Calculated properties

Calculations on stibnite antimony(III) sulfide [Pnma] with rev-vdW-DF2 yield a formation energy of -0.32 eV/atom. Experimentally, it has a formation enthalpy of -151.7 kJ/mol (298 K, EMF of concentration cells). Calculations on fcc gold with revTPSS yield a formation energy of 0.00 eV/atom.